Crystal & Space group & System & expt. & Theory & Remark & Result \\
\hline
AuAsS2 & Pm & on the lattice of AuPS2 & - & SevenNet-l3i5+D3(BJ) (machine-learned potential) & doubtful: it relaxed to a cell whose proportions differ from the given one's by over 8%; without LO-TO splitting & top zone-centre optical mode 450 1/cm \\
orthorhombic AgGaSe2 & Pmn2_1 & - & AgGaSe2 (I-42d): formation enthalpy = -239.4 kJ/mol (298 K, EMF) & DFT (r2SCAN) & - & formation energy -0.45 eV per atom \\
Ag2ZnGeS2Te2 & Fmm2 & - & - & PET-OMAD-S (machine-learned potential) & - & lowest optical phonon frequency at Γ (imaginary shown as negative) 37.01 1/cm \\
orthorhombic MgPSbSn & I2_12_12_1 & - & - & DFT (LDA) & - & theoretical smallest valence-to-conduction band gap at the same k-point 0.456 eV \\
cubic AsRuV & F-43m & - & - & DFT (r2SCAN) & - & volume per atom 15.8 Å^3/atom \\
trigonal BiCl6MgRb & P312 & - & - & TASK & doubtful & electron band mass 2.57 mₑ \\
monoclinic BiO2 & C2/c & -1.6% [100] uniaxial strain & BiO2 (C2/c): a = 12.367, b = 5.118, c = 5.567 Å (powder diffraction, on the paper's own axes) & DFT (r2SCAN) & - & lattice parameter along the a axis 12.22 angstrom; b-axis length 5.189 angstrom; c-axis length 5.622 angstrom; mass density 9.412 g/cm3; average nearest-neighbor distance ⟨dNN⟩ 2.103 angstrom; shortest Bi–neighbor distance in the first coordination shell 2.070 angstrom \\
Ni3Cu2Ge & Cmmm & - & - & DFT (PBEsol) & - & N(E) within ~0.2 eV of EF 0.412 states/eV per atom; G_Hill 76.21 GPa; E_Hill 202.6 GPa; νH 0.329; polycrystalline P-wave velocity 5.654 km s⁻¹; vt (polycrystal) 2.853 km s⁻¹ \\
orthorhombic MoSi2V & Pmm2 & lattice fixed to that of TiMoSi2 & - & DFT (r2SCAN) & - & bulk resistivity at room temperature 26.2 uOhm cm \\
hexagonal CaNaP & P-62m & - & - & DFT (PBEsol) & doubtful & mean electronic dielectric constant ε∞ 8.185; mean long-wavelength refractive index 2.861 \\
hexagonal CdHgSSe & P6_3mc & - & - & hybrid DFT (HSE06) & - & volume per atom 27.4 Å^3/atom \\
BaMg2N2 & P-3m1 & - & - & DFT (r2SCAN) & - & volume per atom 15.7 Å^3/atom \\